Computed values

DFT-PBEsol gives BeHgS₂ (space group P4̄m2, No. 115) a lowest optical phonon at the zone centre (negative if imaginary) of 65.86 cm⁻¹.
DFT-HSE06 predicts that MgYCu₂ (space group Fm3̄m, No. 225) has a formation energy of -0.2 eV per atom.
DFT-PBEsol gives La2BiO2 (space group I4/mmm) (remark: without LO-TO splitting) a highest zone-center phonon of 435 cm⁻¹.
MACE-MPA-0 (machine-learned potential) predicts that Ti₄CdAg (space group P4/mmm, No. 123) has a volume of 18 Å³ per atom.
DFT-PBEsol predicts that Cu₃AsTe₄ (space group I4̄2m, No. 121) has a density of states within about 0.2 eV of the Fermi level of 0.379 states/eV per atom, a shear modulus (Hill average) of 19.70 GPa, a Young's modulus (Hill average) of 53.31 GPa, an elastic constant C11 of 79.75 GPa, an elastic constant C12 of 52.68 GPa and an elastic constant C13 of 50.83 GPa.
SevenNet-l3i5 (machine-learned potential) predicts that CdPtF₆ (space group R3̄, No. 148) has a lowest optical phonon at the zone centre (negative if imaginary) of 97.24 cm⁻¹.
r2SCAN+D4 predicts that La2Bi2O4SeS (space group Pm) has a static dielectric constant of 25.
DFT-PBEsol predicts that Ta₂Al (space group Cmcm, No. 63) has a volume of 17 Å³ per atom.
rVV10 predicts that spinel CdGa2O4 (space group Fd-3m) has a volume of 12 Å³ per atom.
TASK gives Cd₃Hg₃S₄Se₂ (space group P3m1, No. 156) a theoretical smallest direct gap of 0.773 eV.
HSEsol gives CaZr2TeO8 (space group Cmmm) (+1.5% biaxial strain in the (001) plane) a theoretical band gap of 3.9 eV.
PBEsol on HSE06 bands+SOC predicts that zinc-blende BeSe (space group F4̄3m, No. 216) has an electron mobility at 300 K (mean over directions) of 479.5 cm²/(V s), an electron mobility at 300 K (in the strained plane, on average) of 479.5 cm²/(V s), an electron mobility at 300 K (normal to the strained plane) of 479.5 cm²/(V s), a hole mobility at 300 K (mean over directions) of 236.7 cm²/(V s), a hole mobility at 300 K (in the strained plane, on average) of 236.7 cm²/(V s) and a hole mobility at 300 K (normal to the strained plane) of 236.7 cm²/(V s).
DFT-r2SCAN predicts that MoZn₈ (space group I4/mmm, No. 139) (same cell size and shape as MoPd₈) has a density of states within about 0.2 eV of the Fermi level of 0.417 states/eV per atom.
PET-MAD-S 1.6 (machine-learned potential) predicts that CuSnSbTe (space group R3m, No. 160) has a lowest optical phonon at the zone centre (negative if imaginary) of 30.16 cm⁻¹.
HSE12 predicts that Fr6O2IBr (space group P-6m2) has a volume of 43 Å³ per atom.
PBEsol on HSE06 bands+SOC predicts that LiCa₂NSe (space group P4/mmm, No. 123) has an electron mobility at 300 K (mean over directions) of 91.17 cm²/(V s), an electron mobility at 300 K (in the basal plane) of 93.97 cm²/(V s) and an electron mobility at 300 K (along c) of 85.58 cm²/(V s).
DFT-HSE06 predicts that ordered Mg₀.₄Cd₀.₄Zn₀.₂Te (space group R3m, No. 160) has a lattice constant a of 4.555 Å, a lattice constant c of 55.83 Å, a density of 4.852 g/cm³ and a mean distance to the nearest neighbour of 2.766 Å.
DFT-PBEsol gives NiAs-type PtSn (space group P63/mmc) (+0.8% biaxial strain in the (11-20) plane) (remark: without LO-TO splitting) a highest zone-center phonon of 183 cm⁻¹.
DFT-HSE06 gives TiNbVBi (space group I4/mmm, No. 139) a theoretical band gap of 0.0 eV.
DFT-PBEsol predicts that MnPtBr₆ (space group R3̄, No. 148) (remark: doubtful: two programs disagree under PBEsol) has a largest spin moment on one atom of 4.111 μB.
DFT-PBEsol gives CdPb₂SeTe₂ (space group I4̄m2, No. 119) (same cell size and shape as CdHg₂SeTe₂) (remark: without LO-TO splitting) a highest zone-center phonon of 201 cm⁻¹.
MACE-MPA-0 (machine-learned potential) predicts that RbNbO₃ (space group P4mm, No. 99) has a volume of 18 Å³ per atom. Experimentally, RbNbO3 (P-1) has a volume of 17.24 Å³/atom (diffraction).
DFT-r2SCAN gives LiZn3 (space group P63/mmc) a phonon-limited resistivity at 300 K of 7 μΩ cm.
DFT-HSE06 predicts that cubic double perovskite Cs₂InBiCl₆ has a density of 3.566 g/cm³, a mean distance to the nearest neighbour of 3.006 Å, a lattice constant a of 11.43 Å and a mean distance from the In site to its 6 nearest neighbours of 3.008 Å.
r2SCAN+D3(BJ)-ATM predicts that Sr₂CuInO₃S (space group P4/nmm, No. 129) ((001) plane strained biaxially by +0.8%) has a volume of 16 Å³ per atom.
DFT (LDA) predicts that HfZr3Zn4 (space group Im-3m) has a density of states within about 0.2 eV of the Fermi level of 0.262 states/eV per atom.
DFT-PBEsol gives Ti₂AlSb₃ (space group P4̄m2, No. 115) (remark: without LO-TO splitting) a highest zone-center phonon of 329 cm⁻¹.
optB86b-vdW predicts that AgPt (space group P4/mmm) (1 + 1 superlattice) has a density of states within about 0.4 eV of the Fermi level of 0.837 states/eV per atom, a Drude plasma energy (mean over directions) of 6.768 eV, a Drude plasma energy (in the basal plane) of 7.529 eV, a Drude plasma energy (along c) of 4.904 eV, a resistivity times mean free path, ρλ (mean over directions) of 8.613 10⁻¹⁶ Ω m² and a resistivity times mean free path, ρλ (in the basal plane) of 6.944 10⁻¹⁶ Ω m².
DFT-PBEsol gives AlSb (space group P63/mmc) (+2% biaxial strain in the (0001) plane) a lattice constant a of 4.151 Å, a lattice constant c of 6.260 Å, a density of 5.287 g/cm³, a mean distance to the nearest neighbour of 2.863 Å, a shortest distance from Sb to its first shell of neighbours of 2.863 Å and a longest distance from Sb to its first shell of neighbours of 2.863 Å. When unstrained AlSb (F-43m) is measured, the density is 4.26 g/cm³ (300 K).
DFT-PBEsol gives Co₂HfGa (space group P4/mmm, No. 123) ((001) plane strained biaxially by +1.5%) (remark: doubtful) an energy relative to the unstrained cell of 3.482 meV/atom.
r2SCAN+D3(BJ) gives As₂Se₃ (space group C2/m, No. 12) (under uniaxial strain of -1.5% in the [010] direction, other dimensions fixed) a theoretical smallest direct gap of 0.863 eV. Experiment gives unstrained As2Se3 (phase not stated) a smallest direct gap of 2.2 eV (single crystal, optical absorption and photoconduction).
DFT-r2SCAN predicts that Pb5ZnS5Te (space group Cm) has an electron effective mass of 0.44 electron masses.